Calculated properties

Compound & Symmetry & Case & Functional & Calculated E$_{g}$^dir [eV] & experiment \\
\hline
ordered MoSe$_{1.5}$Te$_{0.5}$ & P3m1 & - & LDA & 1.145 & MoSe1.5Te0.5 (alloy, P63/mmc): optical gap 1.42 eV (1 layer, photoluminescence peak) \\
barium yttrium gallium telluride (Ba$_{2}$YGaTe$_{5}$) & Cmc2$_{1}$ & -1.2% uniaxial strain along [001] & LDA & 0.234 & unstrained Ba2YGaTe5 (Cmc21): band gap 1.08 eV (powder, diffuse reflectance) \\
ordered AlTa$_{0.5}$Nb$_{0.5}$S$_{4}$ & C2 & +3% biaxial strain in the (001) plane & PBEsol & 1.465 & - \\
HfGe$_{2}$SiO$_{8}$ & Pm & -1.6% biaxial strain in the (001) plane & r²SCANh & 3.499 & - \\
SnSSe & P2/m & - & HSE06 & 1.731 & - \\
double perovskite LiBa$_{2}$ReO$_{6}$ & - & - & HSE06@PBE & 3.629 & - \\
ordered Si$_{0.5}$Ge$_{2.5}$N$_{4}$ & Pm & +2.4% biaxial strain in the (001) plane & HSE06@PBE & 3.535 & - \\
ordered Sr$_{0.5}$Ca$_{0.5}$SnO$_{3}$ & I$\bar{4}$2m & - & r²SCANh & 4.038 & - \\